Calculated properties

crystal & space group & system & lab value & method & remark & result \\
\hline
CuPt & P4/nmm & 2/2 SL & - & PBE & doubtful & N(E) within ~0.4 eV of EF 0.711 states/eV per atom \\
LuZr & P-6m2 & 1/1 SL & - & PBEsol+SOC & - & N(E) within ~0.4 eV of EF 1.311 states/eV per atom \\
Li₂VSeS & Cmm2 & 2/2 SL & - & SCAN & - & N(E) within ~0.4 eV of EF 0.194 states/eV per atom; spin polarisation of the electronic states near the Fermi level 62.99 %; maximum spin magnetic moment on a single atom 2.578 Bohr magnetons \\
Cu2Sb-type MnAlGe & P4/nmm & - & ordered moment 1.4 μB (powder, for Mn, neutron diffraction) & rSCAN & - & N(E) within ~0.4 eV of EF 0.355 states/eV per atom; spin polarisation of the electronic states near the Fermi level 22.72 %; maximum spin magnetic moment on a single atom 2.281 Bohr magnetons \\
In₂MnNi & P4/mmm & - & - & PBE & - & N(E) within ~0.4 eV of EF 0.579 states/eV per atom; spin polarisation of the electronic states near the Fermi level -19.83 %; maximum spin magnetic moment on a single atom 3.277 Bohr magnetons \\
CuPt-ordered Ga2SbAs & R3m & - & - & PBE & - & N(E) within ~0.4 eV of EF 0.060 states/eV per atom \\
Ta2W2GeSi7 & Imm2 & 1 + 1 superlattice & - & PBEsol & - & N(E) within ~0.4 eV of EF 0.245 states/eV per atom \\
Ta₂NbN₃ & P-6 & - & - & LDA & - & N(E) within ~0.4 eV of EF 0.122 states/eV per atom \\